Calculated properties

Crystal  Symmetry  System  Method  Result  experimental value
tetragonal TiZrSr2O6  I4/m, No. 87  -0.75% (001) biaxial strain  PBE  a 5.645 Å; unit cell dimension c 8.202 Å; mass density 5.215 g cm⁻³; mean NN distance 2.117 Å; shortest Zr–neighbor distance in the first coordination shell 2.088 Å; distance from zirconium to the furthest atom in its first coordination sphere 2.104 Å  -
tetragonal CdMgGe  I-4m2, No. 119  -  PW91  N(E) within ~0.2 eV of EF 0.465 states/eV per atom; mean Fermi speed 8.460 10⁵ m/s  -
tetragonal Pb4SnSSe4  I4mm, No. 107  -  rev-vdW-DF2  a 4.315 Å; unit cell dimension c 30.50 Å; mass density 7.574 g cm⁻³; mean NN distance 3.016 Å; shortest Pb–neighbor distance in the first coordination shell 2.957 Å; distance from lead to the furthest atom in its first coordination sphere 3.169 Å  -
B3 titanium carbide  -  -  GFN1-xTB (tight binding)  mean atomic volume 12.0 Å³/atom  TiC (Fm-3m): volume 10.13 Å³/atom (diffraction)
MoTe2  -  sheet, -1.6% uniaxial strain in its plane, at right angles to a shortest lattice vector  LDA  valence band maximum below the vacuum level 5.07 eV  -
monoclinic Pt2VS6  C2/m, No. 12  lattice parameters set to VPt2Se6 values  PBE+D3(BJ)  magnetization M 0.13 μB/atom  -
rhombohedral Al2In3NP4  R3m, No. 160  -  GFN1-xTB (tight binding)  Hill-averaged shear modulus GH 26.61 GPa; isotropic Young's modulus in the Voigt–Reuss–Hill (VRH) scheme 70.53 GPa; elastic tensor component C11 109.5 GPa; elastic tensor component C12 50.90 GPa; elastic tensor component C13 42.12 GPa; elastic tensor component C33 115.4 GPa  -
monoclinic ScSbSeTe2  Cm, No. 8  -  PET-MAD-S 1.6+D3(BJ) (machine-learned potential)  formation energy per atom -0.78 eV per atom  -
monoclinic PtTiSi2  P21/m, No. 11  +2.25% (001) biaxial strain  WC  N(E) within ~0.2 eV of EF 0.357 states/eV per atom; strain energy per atom 10.44 meV per atom; average in-plane stress (σxx + σyy)/2 (tensile > 0) 4.583 GPa  -
monoclinic NaRbH2O2  Pm, No. 6  +1% (001) biaxial strain  PBE0  calculated direct gap Eg,dir 4.855 eV  -
orthorhombic BiSbTe3  Pmc21, No. 26  +0.8% (001) biaxial strain  PBE+D3(BJ)  mean atomic volume 32.7 Å³/atom  -
In4Se3S  Cm  -  LDA  mean atomic volume 27.4 Å³/atom  -